DFT results

r2SCANh predicts that C15 GdAl₂ has a volume per atom of 20.5 A^3/atom.
vdW-DF3-opt2 gives PtHg₂ (P4/mmm) a volume per atom of 22.4 A^3/atom. Experiment gives it a volume of 21.33 Å³/atom (diffraction).